First-principles data

We ran derived from DFT (r2SCAN) on Ca4ZnO5 (C2/m) and found that its band gap of the r2SCAN run from which G0W0 starts is 4.00 eV.
When Mg3SbN (Pm-3m) is calculated with HSE06, the calculated band gap is 1.41 eV. Experimentally, Mg3SbN (Pm-3m) has a smallest direct gap of 1.3 eV (film, 295 K, optical absorption onset).
When Na2CN2 (C2/m) is calculated with derived from diffusion Monte Carlo on cohesion (with LDA's fixed nodes) and from the RPA on formation and cohesion (on r2SCAN's orbitals), the shortfall of the RPA's cohesive energy is 0.18 eV per atom.
When BaSI (C2/m) is calculated with r2SCAN+rVV10, the formation energy is -1.87 eV/atom.
We ran diffusion Monte Carlo on cohesion (with LDA's fixed nodes, against r2SCAN+rVV10) on MgTe2O5 (Pbcn, no. 60) and found that its correction by diffusion Monte Carlo to the cohesive energy is -0.31 eV per atom.
When the Sn4AuCs3(110) surface (Pmmn, no. 59) is calculated with r²SCAN, the ionization energy is 2.11 eV.
We ran PBEsol+DMFT at 600 K with a fixed double counting, paramagnetic on Fe4ScSi2 (Pnnm, no. 58) and found that its paramagnet's gap by DMFT is 0.0 eV, its mass enhancement by DMFT is 2.60, its electronic heat capacity coefficient γ by DMFT, per formula unit is 90.3 mJ/(mol K²), its largest instantaneous local moment along one axis by DMFT is 2.08 μB and its paramagnet's largest lasting local moment along one axis by DMFT is 1.20 μB.
When In5P3S3 (Cm) is calculated with r2SCAN+rVV10, the bulk modulus is 44 GPa.
When Al2FeB2 (P4/mbm, no. 127) is calculated with r²SCAN (remark: the magnetic order is undecided), the largest atomic moment is 0.72 μB, the magnetisation is 0.00 T, the size of the spin polarisation at Fermi level is 0.00 % and the lead of parallel spins over the best other order is -3 meV per magnetic atom.
When Ti2MgO4 (R3m, no. 160) is calculated with r²SCAN, the largest atomic moment is 0.63 μB, the magnetisation is 0.00 T, the size of the spin polarisation at Fermi level is 0.00 % and the lead of parallel spins over the best other order is -11 meV per magnetic atom.
We ran r²SCAN on the CrBa3O6(110) surface (Cmc21, no. 36) (NSP calculation) and found that its surface energy is 0.25 J/m2.
When MgOsO4 (Cmmm) is calculated with r²SCAN, the net magnetic moment is 0.00 μB/atom.
We ran r²SCAN on LiHP2O6 (C2/c, no. 15) and found that its formation energy is -2.15 eV/atom.
When CdCuP (F-43m, no. 216) is calculated with r²SCAN, the formation energy is 0.05 eV/atom.
When the Ti2Cr2LaCa3O12(111) surface (P1, no. 1) is calculated with r²SCAN, the surface energy is 1.30 J/m2.
When the (201) surface of HoNiGe (Pnma) (no spin) is calculated with r²SCAN, the work function is 3.51 eV.